- Ruddlesden-Popper Ba2ZrO4 (I4/mmm), (100) surface, 10.4 Å film: WC ionisation energy 3.34 eV
- (0 0 1)-oriented orthorhombic CrO3Sc surface (Pnma, orthorhombic), t_film = 10.0 Å: DFT-r2SCAN (remark: not the ground state) ionisation energy 4.87 eV
- (10-10)-oriented beta-CN2Sr surface (R-3m, rhombohedral), t_film = 3.4 Å: DFT-r2SCAN ionisation energy 4.21 eV
- (1 1 0)-oriented orthorhombic Ga2N3Sc surface (Cmc2_1, orthorhombic), t_film = 9.7 Å: DFT-PBEsol ionisation energy 4.88 eV
- KGaPo2 (I4/mcm), (101) surface, 11.0 Å film: DFT-PBEsol ionisation energy 4.42 eV
- (11-20)-oriented rhombohedral AgAlSe2 surface (R-3m, rhombohedral), t_film = 5.6 Å: TM ionisation energy 5.56 eV
- (1 1 0)-oriented tetragonal OSeZn2 surface (I-42d, tetragonal), t_film = 7.2 Å: SG4 ionisation energy 5.49 eV
- (1 1 0)-oriented tetragonal HNSr surface (I4mm, tetragonal), t_film = 13.2 Å: HISS ionisation energy 3.20 eV
- YBiO2I2 (P4mm), sheet, 1 layer: rVV10 (remark: doubtful) ionisation energy 6.28 eV
- (11-20)-oriented trigonal C4SiTi2W surface (P3m1, trigonal), t_film = 4.8 Å: DFT-PBEsol ionisation energy 4.22 eV
- Rb2LiCoCl6 (P-3m1), (11-20) surface, 10.3 Å film: vdW-DF3-opt2 ionisation energy 5.95 eV
- SrTiO3 (R-3), (11-20) surface, 8.0 Å film: r2SCAN+D3(BJ)-ATM+SOC ionisation energy 6.01 eV [experiment: SrTiO3 (cubic perovskite, Pm-3m): ionisation energy 7.5 eV ((001) face, photoelectron spectroscopy)]
- (0 0 1)-oriented tetragonal LaO4V surface (I4_1/a, tetragonal), t_film = 8.9 Å: DFT-HSE06 ionisation energy 7.82 eV
- (0 1 0)-oriented monoclinic Bi2ClS4Sc surface (C2/m, monoclinic), t_film = 9.8 Å: DFT-r2SCAN ionisation energy 6.00 eV
- monoclinic MnS4Ti (P2/m, monoclinic), free-standing 2D crystal, 1 monolayer: r2SCAN+rVV10 ionisation energy 5.92 eV
- (1 0 0)-oriented tetragonal PbSe2Sn surface (P4/nmm, tetragonal), t_film = 4.4 Å: DFT-PBEsol ionisation energy 4.72 eV
- 2H-Te2W, free-standing 2D crystal, 1 monolayer: DFT-HSE06 ionisation energy 5.01 eV
- (11-20)-oriented rhombohedral RbS2Sc surface (R-3m, rhombohedral), t_film = 11.4 Å: DFT-HSE06 ionisation energy 4.87 eV
- (1 0 0)-oriented orthorhombic LaSe2 surface (Immm, orthorhombic), t_film = 4.3 Å: DFT (LDA) ionisation energy 5.17 eV
- WMo2Se4Te2, S substituting for Se (site 2 of 4) in a sheet, 1 in 12: DFT-HSE06 (remark: doubtful) ionisation energy 5.78 eV
- (0 1 0)-oriented monoclinic AlNaSe2 surface (C2/c, monoclinic), t_film = 13.2 Å: DFT-r2SCAN ionisation energy 6.21 eV
- (0 1 0)-oriented monoclinic Pb3S2Se surface (C2/c, monoclinic), t_film = 19.0 Å: optB86b-vdW ionisation energy 4.55 eV
- (0 1 0)-oriented monoclinic LaO2 surface (C2/m, monoclinic), t_film = 4.1 Å: DFT-PBEsol ionisation energy 4.12 eV
- (0 1 0)-oriented monoclinic BiRuSb surface (P2_1/c, monoclinic), t_film = 6.8 Å: DFT-r2SCAN ionisation energy 4.61 eV